Simulation summary

| compound | symmetry | case | theory | remark | result | experiment |
|---|---|---|---|---|---|---|
| ScNbO4 | No. 65 | sheared by +3.6% between the [100] and [001] axes | SCAN | - | computed lowest direct bandgap 2.643 eV | unstrained ScNbO4 (monoclinic wolframite-type, P2/c): band gap 4.8 eV (powder, UV-vis diffuse reflectance) |
| SnPb2S3 | No. 71 | +1.5% biaxial strain parallel to (001) | PET-MAD-S 1.6 (machine-learned potential) | - | atomic volume 27 Å³/atom | - |
| InGa5N6 | No. 156 | +3% biaxial strain parallel to (0001) | PET-OMat-S (machine-learned potential) | - | total energy per atom referenced to zero strain 22.33 meV per atom; mean in-plane stress σ∥ (positive = tensile) 9.146 GPa | - |
| HfZr2TaO8 | P-4m2 | - | SevenNet-0 (machine-learned potential) | - | formation energy per atom -3.2 eV/atom | - |
| ZrSiO4 | No. 113 | - | DFT-PBE | doubtful | polycrystalline shear modulus in the Voigt-Reuss-Hill approximation 88.46 GPa; E_Hill 232.5 GPa; single-crystal elastic constant C44 49.45 GPa | ZrSiO4 (I41/amd): shear modulus 109.3 GPa (single crystal, 295 K, Voigt-Reuss-Hill average of measured adiabatic elastic constants); ZrSiO4 (zircon, I41/amd): Young's modulus 226 GPa (ceramic, 293 K, sintered thin rods) |
| MoS2 | - | atomically thin sheet, uniaxial strain εxx = -1.5%, x ∥ shortest lattice vector | GFN1-xTB (tight binding) | - | directionally averaged hole effective mass (harmonic mean) 1.184 m0; total energy per atom referenced to zero strain 1.782 meV per atom; uniaxial stress as force per unit width (positive for tension) -1.248 N/m | - |
| ordered Ta0.5Nb0.5Mo | No. 12 | - | DFT-PBEsol | - | mass density 11.85 g cm⁻³; average nearest-neighbour interatomic distance 2.742 Å; unit-cell parameter a 5.594 Å; b lattice parameter 8.912 Å; lattice parameter c 2.790 Å; angle β between the conventional lattice vectors a and c 110.2 ° | - |
| fluorite-type SrCl2 | Fm-3m | +2% biaxial strain in the (001) plane, other dimensions held | HSE06+D3(BJ)-ATM | - | computed band gap 6.5 eV | unstrained SrCl2 (Fm-3m): band gap 7.5 eV |
| ordered Si0.5Ge0.25Sn0.25 | No. 115 | - | DFT-HSE06 | - | computed lowest direct bandgap 0.816 eV | - |
| FeNi | No. 221 | - | DFT-PBE | - | DOS near EF (about ±0.2 eV) 1.576 states/eV per atom; average band velocity magnitude at EF 2.450 10⁵ m/s; spin polarization P close to the Fermi level -81.58 %; largest local spin magnetic moment μ_spin 2.790 Bohr magnetons | Fe0.5Ni0.5 (alloy, Fm-3m): ordered moment 2.54 μB (single crystal, for Fe, 300 K, disordered, neutron scattering) |
| ZrMoSi4 | No. 67 | - | DFT-PBEsol | - | formation energy per atom -0.5 eV/atom | - |
| diopside (CaMgSi2O6) | C2/c | - | PBE0@PBE | - | computed band gap 8.0 eV | - |
| LuGa2AlSe6 | R3 | - | MS2 | - | directionally averaged hole effective mass (harmonic mean) 0.766 m0 | - |
| ordered Cd0.5Zn0.5In2O4 | No. 216 | - | MACE-MPA-0 (machine-learned potential) | - | polycrystalline shear modulus in the Voigt-Reuss-Hill approximation 49.42 GPa; E_Hill 131.6 GPa; single-crystal elastic constant C11 178.0 GPa; single-crystal elastic constant C12 106.7 GPa; single-crystal elastic constant C44 61.46 GPa; ν_VRH 0.332 | - |
| LiFeP | No. 129 | uniaxial [001] strain of -3% | DFT (LDA) | - | DOS near EF (about ±0.2 eV) 0.504 states/eV per atom; total energy per atom referenced to zero strain 4.572 meV per atom; uniaxial stress (+ tensile, − compressive) -3.606 GPa | - |
| ZrSe2 | - | atomically thin sheet, cell parameters taken from SnSe2 | DFT-PBE | - | average nearest-neighbour interatomic distance 2.720 Å; thickness between the outermost atoms 3.104 Å; average Zr-site bond length (6 nearest neighbors) 2.720 Å | - |
| ordered W0.6Mo0.4Si2 | No. 12 | - | SevenNet-0 (machine-learned potential) | - | polycrystalline shear modulus in the Voigt-Reuss-Hill approximation 59.85 GPa; E_Hill 164.3 GPa; ν_VRH 0.372; longitudinal sound speed in the polycrystalline material 5.962 km s⁻¹; polycrystalline shear wave velocity 2.687 km s⁻¹; elastic Debye temperature θD 377.2 K | - |
| ordered Ga1.5Al0.5S3 | No. 146 | - | DFT-PBE | - | directionally averaged hole effective mass (harmonic mean) 0.579 m0 | - |
| vacancy-ordered double perovskite Rb2WCl6 | No. 225 | - | revPBE | - | DOS near EF (about ±0.2 eV) 1.451 states/eV per atom | - |
| TaSbO5 | No. 6 | at p = 12 GPa | DFT (LDA) | - | unit-cell parameter a 3.699 Å; b lattice parameter 3.647 Å; lattice parameter c 6.273 Å; mass density 7.664 g cm⁻³; average nearest-neighbour interatomic distance 1.906 Å | - |
| HfVO4 | No. 166 | - | DFT (LDA) | - | DOS near EF (about ±0.2 eV) 0.501 states/eV per atom; spin polarization P close to the Fermi level 100 %; largest local spin magnetic moment μ_spin 0.961 Bohr magnetons | - |
| Hf2ZrSi3N8 | No. 1 | - | HSE06@PBE | - | computed band gap 4.0 eV | - |
| Pb3Zr2Se7 | I4/mmm | - | DFT-PBE | doubtful: the gap is so narrow that the bands may be crossed or inverted | computed lowest direct bandgap 0.540 eV | - |
| RuNi2AgAl4 | No. 166 | +2.4% biaxial strain parallel to (0001) | PET-OMat-S (machine-learned potential) | - | atomic volume 14 Å³/atom | - |
| LiNbO3 | No. 62 | - | DFT (LDA) | doubtful: it includes the strain energy of another functional's geometry | formation energy per atom -2.9 eV/atom | LiNbO3 (R3c): formation enthalpy -1338 kJ/mol, or -2.774 eV/atom |
| Mn3PtZn4 | No. 65 | - | DFT-PBEsol | - | magnetic moment 1.1 μ_B/atom | - |
| orthorhombic ZnSiN2 | - | - | DFT-PBEsol | - | atomic volume 10 Å³/atom | - |
| ordered Hf0.5Zr0.25Ti0.25O2 | No. 21 | +1% biaxial strain parallel to (001) | DFT-PBE | - | average electron effective mass 0.92 m0 | - |
| ordered W0.5Mo0.5Te2 | No. 11 | -1.6% biaxial strain parallel to (001) | DFT-PBEsol | - | computed band gap 0.0 eV | - |
| NaScHf2O6 | No. 121 | cell parameters taken from NaScTi2O6 | BLYP | - | computed lowest direct bandgap 3.409 eV | - |
| ordered Ni2Ge0.75Si0.25 | No. 25 | under uniaxial strain of +1.5% in the [010] direction, other dimensions fixed | DFT-r2SCAN | - | average nearest-neighbour interatomic distance 2.354 Å; minimum distance from Ge to its nearest neighbors 2.275 Å; first-shell Ge bond distance (max.) 2.642 Å | - |
| FeCoAgPb | No. 216 | - | WC | - | magnetic moment 1.1 μ_B/atom | - |